Computed values

Within r²SCAN, a sheet of MnLa2Se2Te2 is found to have an ionization energy of 6.35 eV.
Within PET-MAD-S 1.6 (machine-learned potential), rhombohedral TaWMoN3 (R3, no. 146) (+0.75% biaxial strain in the (0001) plane) is found to have a lowest optical phonon at the zone centre (negative if imaginary) of 153.1 cm⁻¹.
ZnTe (-1.2% biaxial strain in the (001) plane) was studied in SevenNet-0 (machine-learned potential) (remark: without LO-TO splitting), where its top optical phonon equals 159 cm-1. In the lab, unstrained ZnTe (F-43m) shows a highest zone-centre phonon of 176.8 cm⁻¹ (inelastic neutron scattering at room temperature).
tetragonal Au4VO4 (I-42m, no. 121) was studied in r²SCAN, where its density of states within about 0.2 eV of the Fermi level equals 0.324 states/eV per atom.
orthorhombic DyLaNi2C4 (Amm2, no. 38) (+2.4% biaxial strain in the (001) plane, other dimensions held) was studied in GGA-PBEsol, where its net moment equals 0.58 μB/atom.
Within GGA-PBEsol, tetragonal BaPbHf2O6 (P4/mmm, no. 123) is found to have a volume of 14.1 Å³/atom.
A sheet of YCI (+3% uniaxial strain in its plane, at right angles to a shortest lattice vector) was studied in PET-MAD-S 1.6 (machine-learned potential), where its energy relative to the unstrained cell equals 4.338 meV/atom and its uniaxial stress, positive in tension equals 1.962 N/m.
Within optB88-vdW, tetragonal ZnSn3O4 (P4mm, no. 99) (on the lattice of CdSn3O4) is found to have a mean electron mass of 0.49 m_e.
rhombohedral W2CSi (R-3m, no. 166) was studied in PET-OMat-S (machine-learned potential), where its volume equals 13.1 Å³/atom.
monoclinic Cd2STe (Cm, no. 8) (+3% biaxial strain in the (010) plane) was studied in r²SCAN, where its mean in-plane stress, positive in tension equals 2.282 GPa.
tetragonal PbSrTi2O6 (P4mm, no. 99) (+1.5% uniaxial strain along [110]) was studied in PET-OMat-S (machine-learned potential), where its volume equals 12.7 Å³/atom.
A sheet of VZrS4 was studied in revPBE, where its work function equals 5.68 eV.
Within r²SCAN, tetragonal TlLiOS (P4/nmm, no. 129) (remark: doubtful) is found to have a density of states within about 0.2 eV of the Fermi level of 0.054 states/eV per atom.
Within PET-OMAD-S (machine-learned potential), trigonal K3ClBr2 (P3m1, no. 156) (P3m1 order with 12% unlike pairs) is found to have an energy of formation of -1.86 eV/atom.
Within SevenNet-l3i5 (machine-learned potential), hexagonal LiNi2Tl (P63/mmc, no. 194) is found to have a volume of 15.1 Å³/atom.
A sheet of Mo2SSe3 (+2% uniaxial strain in its plane, at right angles to a shortest lattice vector, other dimensions held) was studied in PET-MAD-S 1.6 (machine-learned potential), where its energy relative to the unstrained cell equals 4.009 meV/atom and its uniaxial stress, positive in tension equals 2.047 N/m.
orthorhombic KNbO3 (+2% biaxial strain in the (100) plane, other dimensions held) was studied in GGA-PBEsol, where its mean distance to the nearest neighbour equals 2.070 Å, its shortest distance from Nb to its first shell of neighbours equals 1.869 Å and its longest distance from Nb to its first shell of neighbours equals 2.244 Å.
Within GGA-PBEsol, trigonal Al3N2P (P3m1, no. 156) (on the lattice of Ga3N2P) (remark: doubtful: the result may have an error that comes from the set-up or the analysis) is found to have a mean distance from the Al site to its first shell of neighbours of 2.058 Å.
rhombohedral Fe5Ni3Pt2 (R-3m, no. 166) was studied in GGA-PBE, where its density of states within about 0.2 eV of the Fermi level equals 1.322 states/eV per atom, its spin polarisation near the Fermi level equals -77.45 % and its largest spin moment on one atom equals 2.947 μB.
Within rev-vdW-DF2, orthorhombic AlB2P3 (Cmcm, no. 63) is found to have a calculated smallest direct gap of 0.806 eV.
face-centered cubic Co (spins ferromagnetic) was studied in r²SCAN, where its density of states within about 0.4 eV of the Fermi level equals 0.725 states/eV per atom, its spin polarisation near the Fermi level equals -65.36 % and its largest spin moment on one atom equals 1.874 μB. Experiment gives Co (cubic close-packed (fcc), nanocrystalline, Fm-3m) an ordered moment of 1.8 μB (film, 21.6 nm, for Co, 300 K, SQUID magnetometry).
Within MACE-MPA-0 (machine-learned potential), CdZnGe2O6 (R3) is found to have a lowest optical phonon at the zone centre (negative if imaginary) of 85.21 cm⁻¹.
monoclinic Ge2Sn2S3Se (Pm, no. 6) was studied in GGA-PBEsol, where its volume equals 22.0 Å³/atom.
orthorhombic B3Sb2As (Imm2, no. 44) (+1.5% biaxial strain in the (001) plane, other dimensions held) was studied in PBEsol+D3(BJ), where its calculated band gap equals 0.59 eV.
Within WC, Pd (Fm-3m) is found to have a density of states within about 0.2 eV of the Fermi level of 2.152 states/eV per atom and a mean Fermi velocity of 2.923 10⁵ m/s.
cubic AlCNi3 (Pm-3m, no. 221) was studied in LDA, where its density of states within about 0.2 eV of the Fermi level equals 0.389 states/eV per atom.
tetragonal SnCdS2 (P4mm, no. 99) was studied in vdW-DF-cx, where its energy of formation equals -0.41 eV/atom.
Within PBEsol+D3(BJ), hexagonal In2GaAlO6 (P-6m2, no. 187) (+1.6% uniaxial strain along [0001]) (remark: doubtful) is found to have a hole mass (harmonic mean over directions) of 1.964 m_e.
Within LDA, LiNbO3-type InFeO3 (remark: not the ground state) is found to have a density of states within about 0.2 eV of the Fermi level of 0.593 states/eV per atom, a spin polarisation near the Fermi level of -46.71 % and a largest spin moment on one atom of 3.586 μB.
monoclinic InGaAlN3 (Cm, no. 8) was studied in PET-MAD-S 1.6 (machine-learned potential), where its shear modulus (Hill average) equals 96.07 GPa and its Young's modulus (Hill average) equals 244.3 GPa.
orthorhombic PbCo2CO (Fmmm, no. 69) was studied in GGA-PBE, where its energy of formation equals 0.04 eV/atom.
rhombohedral MgGeN2 (R-3m, no. 166) was studied in MACE-MPA-0+D3(BJ) (machine-learned potential), where its energy of formation equals -0.57 eV/atom.